DFT results

Compound	Space group	Case	Theory	Remark	Result	experimental value
Ru$_{6}$AgNi	P2/m	-	DFT-r2SCAN	-	formation energy 0.25 eV/atom	-
ordered ZnS$_{0.2}$Te$_{0.8}$	Imm2	-	Stillinger-Weber (force field)	-	bulk modulus 69 GPa	-
BiSnCsBr$_{6}$	P312	-	DFT-PBEsol	-	electron effective mass 0.63 m_e	-
tetradymite Bi$_{2}$STe$_{2}$	-	-	rev-vdW-DF2	-	calculated smallest direct gap 0.173 eV	band gap 0.22 eV (polycrystal, from the Seebeck coefficient against temperature)
InZnY	Imm2	-	DFT-HSE06	doubtful: it includes the strain energy of another functional's geometry	formation energy -0.54 eV/atom	-
AuP2Zr	P4/nmm	-	MACE-MPA-0 (machine-learned potential)	-	volume 16.9 Å³/atom	-
Sr2ZrSnO6	C2/m	-	DFT-HSE06	-	formation energy -2.86 eV/atom	-
BaIn4GeSi2	P4/mmm	-	DFT-PBEsol	-	density of states within about 0.2 eV of the Fermi level 0.435 states/eV per atom	-
Al$_{2}$Zn$_{3}$S$_{5}$Se	R3	+3% (0001) biaxial strain, out-of-plane dimension fixed	DFT-PBEsol	-	calculated band gap 2.01 eV	-
Al$_{3}$PtTi$_{2}$	P6$_{3}$/mmc	(0001) in-plane biaxial strain of +2%	DFT-PBEsol	-	calculated band gap 0.00 eV	-
ordered Ta$_{0.5}$Nb$_{0.5}$S$_{2}$	P2/m	-	SevenNet-0 (machine-learned potential)	doubtful: it includes the strain energy of another functional's geometry	formation energy -1.00 eV/atom	-
TiMnIrRu	P42/mmc	-	PBEsol+SOC	-	density of states within about 0.2 eV of the Fermi level 0.550 states/eV per atom; largest spin moment on one atom 3.288 μB; largest orbital moment on one atom, in size 0.058 μB	-